Calculated properties

| Compound | Space group | Method | Remark | Energy of formation [eV per atom] | observed |
|---|---|---|---|---|---|
| Hg4SiGe3 | Pmm2 | r²SCAN | - | 0.22 | - |
| Ga4PAs2Sb | R3m | LDA | doubtful: it includes the strain energy of another functional's geometry | -0.25 | - |
| Ti3Ge | Cmcm | r2SCAN+rVV10 | - | -0.49 | - |
| As2OS2 | Cmc2_1 | LDA | doubtful: it includes the strain energy of another functional's geometry | -0.49 | - |
| LaYGa2Al2 | P-3m1 | PET-OMat-S (machine-learned potential) | - | -0.59 | - |
| lanthanum cobaltite | R-3c | HSE06 | - | -2.47 | formation enthalpy = -1232 kJ/mol (powder, 298.15 K, acid solution calorimetry) |
| In2B3P2Sb3 | Imm2 | r²SCAN | - | 0.21 | - |
| TiAlGe | P-62m | r²SCAN | - | -0.35 | - |
| YCuZnAl | R3m | r²SCAN | - | -0.38 | - |
| Cr4Pd | Fmmm | PET-OMat-S (machine-learned potential) | - | 0.13 | - |
| Mg4La5Y3 | I4/mmm | HSE06 | - | -0.09 | - |
| chromium ditelluride | Pa-3 | HSE06 | doubtful | -0.37 | - |
| PtNi2Al | I-4m2 | PBEsol | - | -0.54 | - |
| BaLaCuO4 | I4mm | MS1 | - | -2.31 | - |
| La6As2Se3S | C2 | r2SCAN-L | doubtful: it includes the strain energy of another functional's geometry | -2.10 | - |
| D1a WNi4 | - | LDA | - | -0.15 | - |